Computed values

With DFT-PBEsol, we obtain for InGaSb2 [#156] an average volume per atom of 31.6 A^3/atom.
With SevenNet-0 (machine-learned potential), we obtain for a neutral C vacancy (V_C) in Si2CGe [#115] (32-atom cell, from the pure elements) (remark: doubtful: it relaxed to a cell whose proportions differ from the given one's by over 8%) a defect formation enthalpy ΔH_f of 0.42 eV.
With vdW-DF-cx, we obtain for Ti4CN [#119] a near-Fermi-level density of states (DOS, window half-width ≈ 0.2 eV) of 0.513 states/eV per atom.
Calculations on ZrTaS2Se2 [#6] with r2SCAN+D3(BJ) yield an avg. interlayer spacing of 6.048 Å.
Calculations on Co2Ni2CuPd3 [#25] with EAM (force field) yield an average volume per atom of 12.7 A^3/atom.
Calculations on WMo2Si6 [#21] with WC yield a computed E_g of 0.00 eV.
With HSE06@PBE, we obtain for ZrSi2N4 [P21/m] a computed E_g of 3.26 eV.
With DFT (LDA), we obtain for Te(001) surface [#221] (12.8 Å film) a computed E_g of 0.00 eV. When bulk Te (hexagonal, P3121) is measured, the band gap is 0.34 eV.
With DFT-r2SCAN, we obtain for the (100) surface of Pt2Mo-type VNi2 [Immm] (7.5 Å film) a surface energy per unit area of 2.86 J/m2.
Calculations on Mn3Ni6InGa2(10-10) surface [#164] (10.8 Å film) with DFT-r2SCAN yield an E_vac − E_F of 4.27 eV.
Calculations on Sc5InN6(100) surface [#12] (14.3 Å film) with DFT-PBEsol yield a surface energy per unit area of 2.86 J/m2.
Calculations on alpha-cristobalite SiO2 [#92] with non-SCC DFTB (tight binding) yield an average volume per atom of 13.5 A^3/atom. Experiment gives SiO2 (P41212) a volume of 14.36 Å³/atom (301 K, diffraction).
Calculations on the (001) surface of Pb3S2Se [Immm] (19.0 Å film) with DFT (LDA) yield an E_vac − E_F of 4.28 eV.
Calculations on a neutral W-on-Mo antisite in MoWN2 [P-6m2] (32-atom cell, from the pure elements) with RPBE (remark: doubtful: it includes the strain energy of another functional's geometry) yield a defect formation enthalpy ΔH_f of 0.52 eV.
With optB88-vdW, we obtain for a sheet of MoPtS3Se [#6] (1 layer) (remark: doubtful) a conduction band minimum below the vacuum level of 5.54 eV.
Calculations on a sheet of BiSb3Te6 [#6] (2 layers) with PBE+D3(BJ) yield a cleavage energy E_cl of 0.48 J/m2.
With HSEsol, we obtain for a sheet of BaBrI (remark: doubtful) an E_vac − E_VBM of 7.93 eV.
With DFT-PBEsol, we obtain for the (001) surface of Ni3Sn2Sb2 [C2/m] (5.1 Å film) a mean distance to the closest neighbouring atom of 2.520 Å, an extent of the slab's atomic coordinates along the surface normal of 3.022 Å and a smallest interatomic separation of 2.494 Å.
Calculations on InAl2Sb3(010) surface [#44] (20.2 Å film) with HSE06@PBE yield a computed min. direct gap of 1.608 eV.
Calculations on SnGe(0001) surface [#187] (21.1 Å film, hydrogen-capped) with DFT (LDA) yield a near-Fermi-level density of states (DOS, window half-width ≈ 0.2 eV) of 0.025 states/eV per atom.
Calculations on AgCrSeTe(11-20) surface [#160] (7.5 Å film) with DFT (LDA) yield a net magnetic moment μ of 0.75 Bohr magnetons per atom.
With WC, we obtain for Cl substituting for S in Pb2SSe [R-3m] (1 in 7) (remark: doubtful: it includes the strain energy of another functional's geometry) a substitution energy E_sub of -0.19 eV.
Calculations on CsSrBr3(001) surface [#62] (16.2 Å film) with WC yield a conduction band minimum below the vacuum level of 1.78 eV.
Calculations on TiSnSe4 [C2/m] with DFT (LDA) (remark: doubtful: it includes the strain energy of another functional's geometry) yield a formation energy from the elements of -0.67 eV per atom.